Simulation summary

Formula; Space group; System; Functional; Remark; Result; expt.
ZrTi₂N₃; P3̄m1, No. 164; -; r2SCAN; -; density of electronic states g(E) within roughly 0.2 eV on either side of the Fermi level 0.359 states/eV per atom; -
Sc₂InAlO₆; R3, No. 146; R3 order with 23% unlike pairs; rSCAN; doubtful: it includes the strain energy of another functional's geometry; E_form -3.19 eV per atom; -
HgZn₃S₄; P3m1, No. 156; +1.5% biaxial strain in the (0001) plane, other dimensions held; LDA; -; m_h* (harmonic average over directions) 0.315 mₑ; -
SrZrNi₄P₄; C2/m, No. 12; -; PBEsol; -; "cell parameter a 10.08 Å; b-axis lattice constant 3.810 Å; cell parameter along the c axis 7.677 Å; ρ_calc 6.538 g/cm³; mean nearest-neighbor separation 2.346 Å; ∠(a, c) of the conventional cell 112.2 degrees"; -
LaSO; Cmce, No. 64; +0.75% uniaxial strain along [100]; MACE-MPA-0 (machine-learned potential); without LO-TO splitting; highest Γ-point phonon frequency 468 cm⁻¹; unstrained LaSO (Cmce): highest zone-centre phonon = 498 cm⁻¹ (powder, Raman)
AlB₅P₆; Amm2, No. 38; -; PBE+D3(BJ); -; "cell parameter a 6.809 Å; b-axis lattice constant 3.276 Å; cell parameter along the c axis 17.49 Å; ρ_calc 2.271 g/cm³; mean nearest-neighbor separation 1.881 Å"; -
Ti2NbN3; Immm; -; PBEsol; -; cell volume per atom 9.7 A^3/atom; -
CdHgSe₂; R3m, No. 160; -1% biaxial strain in the (0001) plane; r2SCAN; -; cell volume per atom 29.0 A^3/atom; -